{"formula": "rhombohedral BiGaTe2", "sg": "#166", "xc": "PBEsol", "K0 [GPa]": 40}
{"formula": "Heusler Co2GaHf", "case": "-1% uniaxial strain along [111]", "xc": "r²SCAN", "V/N [Å³/atom]": 13.3}
{"formula": "monoclinic strontium orthostannate", "sg": "#11", "case": "at 4 GPa", "xc": "HSE06", "theoretical min. direct gap [eV]": 4.251, "expt.": "Sr2SnO4 (Cmce) at ambient pressure: optical gap = 4.6 eV (roughly, at an unstated temperature, by optical absorption)"}
{"formula": "MoPt2Au2", "sg": "P-3m1", "case": "+1% uniaxial strain along [1-100]", "xc": "MACE-MPA-0 (machine-learned potential)", "remark": "without LO-TO splitting", "highest Γ-point phonon frequency [1/cm]": 160}
{"formula": "trigonal S2SnTe2Zr", "sg": "#156", "case": "+0.75% uniaxial strain along [11-20]", "xc": "rVV10", "average strain perpendicular to the loading direction [%]": -0.282}
{"formula": "HfCuSn", "sg": "P63mc", "case": "+1% uniaxial strain along [1-100]", "xc": "r²SCAN", "V/N [Å³/atom]": 18.4}
{"formula": "monoclinic ordered In0.5Al0.5S", "sg": "#15", "xc": "HISS", "theoretical band gap Eg [eV]": 0.98}
{"formula": "tetragonal MnO6Sr2Te", "sg": "#87", "xc": "r²SCAN", "remark": "not the ground state", "V/N [Å³/atom]": 13.0}
{"formula": "rhombohedral ordered Ba0.5Ca0.5S", "sg": "#166", "case": "on the lattice of SrCaS2", "xc": "r²SCAN", "mean NN distance [Å]": 2.886, "mean bond length between the Ba site and its 6 nearest neighbours [Å]": 3.057}
{"formula": "tetragonal ordered Sr0.5Ca0.5MoO4", "sg": "#82", "xc": "PET-OMAD-S (machine-learned potential)", "arithmetic mean of the Voigt and Reuss shear moduli [GPa]": 33.64, "aggregate Young's modulus Y (VRH) [GPa]": 87.73, "maximum zone-centre vibrational frequency of the computational cell [1/cm]": 871.0, "CaMoO4–SrMoO4 mixing energy (I41/a endmembers as reference) [meV per atom]": 6.863, "Poisson's ratio (Hill)": 0.304, "longitudinal sound velocity vl (polycrystalline) [km/s]": 5.112}
{"formula": "ilmenite-type zinc metatitanate", "sg": "#148", "xc": "r2SCAN+D3(BJ)-ATM", "wavenumber of the lowest-lying optical phonon at the Brillouin zone centre (negative if imaginary) [1/cm]": 140.9, "relative permittivity εr (electronic contribution, averaged over directions)": 5.321, "isotropically averaged refractive index n(λ → ∞)": 2.307, "refractive index difference ne − no": -0.226}
{"formula": "trigonal Ag2Pd", "sg": "#164", "xc": "PBEsol", "wavenumber of the lowest-lying optical phonon at the Brillouin zone centre (negative if imaginary) [1/cm]": 73.14}
{"formula": "rhombohedral rubidium hexafluorobromate", "sg": "#166", "xc": "WC", "theoretical band gap Eg [eV]": 3.66}
{"formula": "tetragonal ordered Fe3Al0.5Ga0.5Si2", "sg": "#139", "xc": "mBEEF", "near-Fermi-level density of states (DOS, window half-width ≈ 0.4 eV) [states/eV per atom]": 0.425}
{"formula": "triclinic ClI5In2KLa", "sg": "#1", "xc": "PBEsol", "static εr": 11.1}
{"formula": "rhombohedral AlAsSeZn", "sg": "#160", "xc": "BEEF-vdW", "effective mass of electrons [m₀]": 0.11}
{"formula": "tetragonal AuCo4Ni", "sg": "#123", "xc": "r²SCAN", "V/N [Å³/atom]": 12.0}
{"formula": "full-Heusler AlCo2Mn", "case": "+1.6% biaxial strain in the (001) plane, other dimensions held", "xc": "r2SCAN-L", "magnetization M [μB/atom]": 1.02, "expt.": "unstrained AlCo2Mn (Fm-3m): saturation moment per atom = 1 μB"}
{"formula": "orthorhombic AlAu4Hf", "sg": "#65", "xc": "HSE06", "theoretical band gap Eg [eV]": 0.00}
{"formula": "Sn2Ge3SeTe4", "sg": "Imm2", "xc": "PET-OMat-S (machine-learned potential)", "remark": "without LO-TO splitting", "highest Γ-point phonon frequency [1/cm]": 168}
{"formula": "tetragonal AlO2SSb", "sg": "#99", "xc": "PBEsol", "direction-averaged hole mass mh (harmonic mean) [m₀]": 0.436}
{"formula": "orthorhombic ordered RbLiTe0.5Se0.5", "sg": "#74", "xc": "PET-OMat-S (machine-learned potential)", "E_f [eV per atom]": -1.12}
{"formula": "monoclinic BrClH2K4O2", "sg": "#6", "xc": "PBEsol", "E_f [eV per atom]": -1.59}
{"formula": "trigonal C6NbTi5", "sg": "#164", "xc": "HISS", "near-Fermi-level density of states (DOS, window half-width ≈ 0.4 eV) [states/eV per atom]": 0.140}